Compound, Symmetry, Case, Method, Remark, Result, experimental value
ZnMg2O3, P-3m1, -1% biaxial strain in the (0001) plane, LDA, -, lowest optical phonon frequency at Γ (imaginary shown as negative) 147.3 cm-1, -
TiNaO3, P4mm, -, r²SCAN, -, mass density 3.029 g/cm^3; ⟨dNN⟩ 1.960 Å; lattice constant a 3.599 Å; c lattice constant 5.030 Å; mean bond length between the Na site and its 8 nearest neighbours 2.601 Å, -
Ti3SrO6, P4/mmm, -, MACE-MPA-0 (machine-learned potential), -, C44 0.49 GPa; VRH Poisson's ratio 0.429, -
Au2SrAs2, P4/nmm, -, revPBE, doubtful: it includes the strain energy of another functional's geometry, formation enthalpy -0.47 eV per atom, -
Nb2CN, R-3m, -1% biaxial strain in the (10-10) plane, SevenNet-0 (machine-learned potential), -, volume 11.2 Å³/atom, -
stannite Cu2CdSnSe4, I-42m, -0.8% biaxial strain in the (001) plane, PET-OMAD-S (machine-learned potential), -, strain energy Es 0.532 meV atom⁻¹; mean in-plane stress (negative in compression) -0.437 GPa, -
HgTe, P3221, +1% biaxial strain in the (0001) plane, r²SCAN, doubtful, mean electronic dielectric constant ε∞ 11.59; static refractive index n(0) averaged over directions 3.404, "unstrained HgTe (F-43m): refractive index = 3.7; unstrained HgTe (phase not stated): electronic permittivity = 15.2 (77 K, reflectance)"
hexagonal Na3Sb, P63/mmc, -0.75% biaxial strain in the (0001) plane, r²SCAN, -, volume 28.7 Å³/atom, unstrained Na3Sb (P63/mmc): volume = 29.48 Å³/atom (diffraction)
HgPbTe2, R3m, +2.4% biaxial strain in the (0001) plane, HSE06@PBE, -, calculated band gap 0.74 eV, -
CdS, P63/mmc, -, AM05, -, calculated Eg (direct) 0.663 eV, CdS (P63mc): band gap = 2.4 eV (295 K)
AgMo, Cmmm, +2% uniaxial strain along [001], PBE, -, volume 16.6 Å³/atom, -
TiGa2O5, C2/c, -, PBE, -, CBM effective mass 1.26 mₑ, -
Cu4EuP12, Im-3, -, PBE+U, -, lattice constant a 8.199 Å, -
Sr2HfSnO6, I4/m, -1.5% biaxial strain in the (001) plane, SevenNet-0 (machine-learned potential), -, volume 13.6 Å³/atom, -
Ti3W3ZrHfSi8, Pmm2, -1.2% biaxial strain in the (001) plane, PBE, doubtful, strain energy Es 4.126 meV atom⁻¹, -
TiSi3O8, Cmmm, -, PBEsol, -, calculated Eg (direct) 1.743 eV, -
Zn2HfSnO6, R3, -, MACE-MPA-0+D3(BJ) (machine-learned potential), -, lowest optical phonon frequency at Γ (imaginary shown as negative) 49.10 cm-1, -
Ni2La2I, P-6m2, -, PBE, -, electronic density of states near the Fermi level (within about 0.2 eV) 1.020 states/eV per atom, -
HfZrSe4, P4/mmm, -, r²SCAN, doubtful, electronic density of states near the Fermi level (within about 0.2 eV) 0.208 states/eV per atom, -
NiPdGe2, Pmc21, -4.5% biaxial strain in the (001) plane, r²SCAN, -, lattice constant a 3.345 Å; cell parameter along the b axis 5.800 Å; c lattice constant 5.864 Å; mass density 9.061 g/cm^3; ⟨dNN⟩ 2.390 Å; minimum distance from Ge to its nearest neighbors 2.361 Å, -
LiSbO2, C2/c, -, PBEsol, -, "mass density 5.369 g/cm^3; ⟨dNN⟩ 2.301 Å; lattice constant a 10.51 Å; cell parameter along the b axis 3.333 Å; c lattice constant 5.774 Å; ∠(a, c) of the conventional cell 100.5 °", -
rock-salt AgBr, Fm-3m, -, r2SCAN+SOC, -, volume 24.2 Å³/atom, volume = 24.07 Å³/atom (diffraction)
RbCsClI, R3m, -, PBE, -, volume 48.1 Å³/atom, -
WCoP, Pnma, -, PBE, -, volume 12.2 Å³/atom, -